Formula  Symmetry  System  Functional  Remark  Result  experimental value
RuNi₄Al₅  P4/m  -  GGA-PBEsol  -  stiffness matrix element C33 258.2 GPa; stiffness matrix element C44 126.8 GPa; ν_VRH 0.295; longitudinal wave speed c_L in a polycrystal 6.751 km/s; speed of sound (shear waves, polycrystal) 3.638 km/s; Debye temperature Θ_D from the average sound velocity 527.2 K  -
IrNi  R3̄m  Pt-for-Ni substitution, 1 in every 16 substituted  HSE06  -  density of states within about 0.4 eV of the Fermi energy 0.801 states/eV per atom  -
Ca₂Ni₁₂P₇  P6̄  Mg-for-Ca substitution (15-fold site), 1 in every 4 substituted  r²SCAN  -  a-axis lattice constant 8.999 Å; lattice parameter c 3.626 Å; avg. dopant–NN distance (15 neighbors) 2.890 Å; change in average atomic volume -0.880 %  -
tetragonal WO3  P4/ncc  -  r2SCAN0  -  theoretical width of the largest electronic gap close to E_F 3.358 eV; theoretical HOMO-LUMO gap 3.358 eV  WO3 (P21/c): band gap = 2.7 eV (n-type)
Mg₂CoCu₃O₆  Pm  -  GGA-PBEsol  doubtful: the cell and its end members may not have kept one structure  excess enthalpy over a mechanical mixture of Pmmn MgCu₂O₃ and Pmmn MgCo₂O₃ 2.977 meV/atom  -
Ga₄Se₃S  Pmc2₁  freestanding sheet, 1 layer thick  rVV10  doubtful  electron affinity χ 4.4 eV  -
Hf₂TiGeO₈  P2/m  neutral O-site vacancy (next to 1 Ge and 2 Hf), 24-atom supercell, referenced to the pure elements  HSE06  doubtful: it includes the strain energy of another functional's geometry  E_f 5.4 eV  -
ZrNb2C2  Immm  (100) surface, 8.1 Å film  GGA-PBEsol  -  E_vac − E_F 3.5 eV  -
K5AuI4  I4/mmm  (110) surface, 13.9 Å film  LDA  -  electron affinity χ 2.2 eV  -
CaB2GeO6  R-3  In substituting for Ge, 1 in 4  r2SCAN+rVV10  -  net spin magnetic moment per cell 1 μB; highest spin moment of any atom 0.068 μB  -
AuInSn  P6₃mc  Li-for-Au substitution, 1 in every 8 substituted  HSE06  -  substitutional energy -0.2 eV  -
Mg₂Pb₃S₃Se₂  R3m  -  PET-OMAD-S (machine-learned potential)  -  E_f -0.8 eV atom⁻¹  -
Ga₄NPAs₂  P4̄m2  -  GGA-PBEsol  -  theoretical HOMO-LUMO gap 0.000 eV  -
NiAs-type magnesium telluride  P6₃/mmc  Si-for-Mg substitution, doped with 12.5% silicon  GAM  -  theoretical width of the largest electronic gap close to E_F 0.941 eV; theoretical HOMO-LUMO gap 0.941 eV  undoped MgTe (F-43m): band gap = 3.6 eV
LaFe3B4O12  R32  neutral O vacancy (site 2 of 3), 40-atom cell  HSE06  not the ground state  theoretical width of the largest electronic gap close to E_F 1.513 eV; theoretical HOMO-LUMO gap 0.615 eV; net spin magnetic moment per cell 28 μB; highest spin moment of any atom 4.182 μB  -
AgPd₂AuO₄  P2/m  neutral Pd-site vacancy (4-fold site), 24-atom supercell, referenced to the pure elements  r2SCAN+rVV10  -  E_f 2.8 eV  -
PtFeO₂ (112̄0)  R3̄m  d_slab = 6.9 Å  GGA-PBEsol  -  net magnetization 0.5 μ_B/atom  -
V₂Al₃ (001)  P4₁32  d_slab = 10.0 Å  GGA-PBEsol  -  E_vac − E_F 4.2 eV  -
B₃PAsSb (010)  Cm  d_slab = 8.5 Å  HISS+SOC  -  theoretical E_gap 1.6 eV  -
MgMnO2  C2/m  neutral Mg vacancy, 32-atom cell  r2SCAN+rVV10  -  net spin magnetic moment per cell 2 μB; highest spin moment of any atom 4.334 μB  -
NaP  P212121  (001) surface, 15.1 Å film  LDA  doubtful: it includes the strain energy of another functional's geometry  surface energy 0.4 J/m2  -
CaCl2  Pbcn  Na substituting for Ca, 1 in 8  r2SCANh  -  net spin magnetic moment per cell 1 μB  -
orthorhombic BeSiN2  Pna21  Pd substituting for Be, 1 in 8  r2SCAN-L  doubtful: it includes the strain energy of another functional's geometry  substitutional energy 6.7 eV  -
TaNbN2  P-3m1  neutral Ta vacancy, 36-atom cell, from the pure elements  PET-OMAD-S (machine-learned potential)  -  E_f 2.2 eV  -